orthorhombic NaZnHCl2 (No. 47), at 10 GPa by PBEsol => mean atomic volume 14.3 Å3/atom
cubic IrSn2 (No. 225) by SevenNet-l3i5 (machine-learned potential) => lowest optical phonon frequency at Γ (imaginary shown as negative) 91.79 cm⁻¹
trigonal Ga4Se3S (No. 156), -4.5% isotropic strain within the (0001) plane by r2SCAN+D3(BJ) => mean atomic volume 22.1 Å3/atom
AlSb (F-43m), -2.4% biaxial strain in the (001) plane by r²SCAN => lowest optical phonon frequency at Γ (imaginary shown as negative) 322.7 cm⁻¹
monoclinic Ge3Hf3N8 (No. 6) by WC => computed band gap E_g 1.31 eV
IrPt2NiSi4 (Pm), +1.5% biaxial strain in the (100) plane by PBEsol => mean density of states in a window of roughly ±0.2 eV centred on E_F 0.265 states/eV per atom, elastic strain energy 6.867 meV/atom, average in-plane stress (tensile positive) 5.127 GPa
hexagonal NbPBr (No. 187) by LDA => lowest optical phonon frequency at Γ (imaginary shown as negative) 32.71 cm⁻¹
GeIn3SbSe7 (P3m1) by PBEsol (remark: doubtful: it includes the strain energy of another functional's geometry) => formation enthalpy -0.40 eV atom⁻¹
trigonal Sn2CGe (No. 156), at 8 GPa by r²SCAN => mean density of states in a window of roughly ±0.2 eV centred on E_F 0.211 states/eV per atom
orthorhombic Zn3HgS2Se2 (No. 25) by PET-OMat-S (machine-learned potential) => bulk elastic modulus 57 GPa
rhombohedral Mn3SnN (No. 166), +2.4% isotropic strain within the (0001) plane by PW91 => mean density of states in a window of roughly ±0.4 eV centred on E_F 0.669 states/eV per atom, largest atomic spin magnetic moment 2.642 μ_B; vs experiment: unstrained Mn3SnN (Pm-3m): ordered moment = 2.5 μB (powder, for Mn, 250 K, neutron diffraction)
YTaO4 (I-4m2), +0.8% biaxial strain in the (001) plane by HSE06@PBE => computed band gap E_g 4.33 eV; vs experiment: YTaO4 (P2/c): optical gap = 5.1 eV (at an unstated temperature, from absorption and luminescence, on a powder)
rhombohedral CdSnS3 (No. 148) by LDA => computed band gap E_g 0.42 eV
L10 NiFe by r²SCAN => mean density of states in a window of roughly ±0.2 eV centred on E_F 0.572 states/eV per atom, mean magnitude of the group velocity on the Fermi surface 5.207 10⁵ m/s, spin polarization near the Fermi level -50.79 %, largest atomic spin magnetic moment 2.842 μ_B; vs experiment: NiFe (alloy, Fm-3m): ordered moment = 2.6 μB (for Fe, neutron diffuse scattering)
monoclinic Sc3Ga2Al3N8 (No. 8) by SCAN => harmonic mean of the directional hole effective masses 0.480 m_e
ZnAl (Cm) by PBE => d_min(Zn–first shell) 2.794 Å, longest Zn bond length in the first coordination shell 2.867 Å